When AuCu$_2$I$_3$ in P3m1, no. 156 (uniaxial strain ε = +1.2% along [11$\bar{2}$0]) is calculated with PBE+D3(BJ), the theoretical band gap is 0.58 eV.
We ran TPSS on 39R-SiC in R3m and found that its theoretical band gap is 1.82 eV. In experiments on SiC (4H, P63mc), the band gap is 3.2 eV (scanning tunnelling spectroscopy).